DFT results

Crystal, Symmetry, System, experiment, Functional, Remark, Result
Al4NiPtAgRu, Pmmm, -, -, vdW-DF-C09, doubtful: it includes the strain energy of another functional's geometry, E_f -0.61 eV/atom
alpha-CF4, -, at a pressure of 1.5 GPa, -, HSE06+D3, -, theoretical bandgap 12.19 eV
MoPO4, Cmcm, at a pressure of 15 GPa, -, r²SCAN0, not the ground state, magnetic moment per atom 0.50 μB per atom
In2O3, C2/m, "+3% biaxial strain in the (001) plane, other dimensions held", unstrained In2O3 (Ia-3): optical gap 3.7 eV, GW (G₀W₀@r²SCAN), -, theoretical bandgap 1.43 eV
Eu4Sb2O, I4/mmm, -, -, PBEsol+SOC, -, largest atomic spin magnetic moment 6.594 μ_B; magnitude of the largest atomic orbital magnetic moment 0.288 μ_B
TeSe3O8, Pm, -, -, rev-vdW-DF2, -, median photon energy hν for optical transitions 6.099 eV
chalcopyrite GaCuS2, -, "(110)-plane biaxial strain: -3.6%, cell clamped out of plane", "unstrained GaCuS2 (chalcopyrite, I-42d): band gap 2.43 eV", B1WC, -, theoretical lowest direct band-gap energy E_dir 2.370 eV
Heusler PbPd2Dy, -, -, -, r²SCAN, -, E_f -0.62 eV/atom
CoMn15, Cmmm, same cell size and shape as V15Co, -, GGA-PBEsol, doubtful, magnetic moment per atom 0.38 μB per atom
InBi, P4/mmm, at 1 GPa, -, r²SCAN, -, density of electronic states g(E) within roughly 0.2 eV on either side of the Fermi level 0.547 states/eV per atom
VTiGe2, Pmm2, -, -, DFT-LDA, -, cell volume per atom 14.4 Å³ per atom
Al3In3P2As4, P3m1, -, -, r²SCAN, -, theoretical bandgap 1.06 eV
GdLa6Se8, Fm-3m, -1.2% biaxial strain parallel to (001), -, r²SCAN, -, magnetic moment per atom 0.48 μB per atom
A15 Mo3Al, Pm-3n, -, -, SG4, -, cell volume per atom 14.9 Å³ per atom
chalcopyrite AlAgSe2, -, -, volume 23.83 Å³/atom (diffraction), DFT-LDA, -, cell volume per atom 23.3 Å³ per atom
AlNi4Zr5, P4/m, -, -, AM05, -, density of electronic states g(E) within roughly 0.2 eV on either side of the Fermi level 0.714 states/eV per atom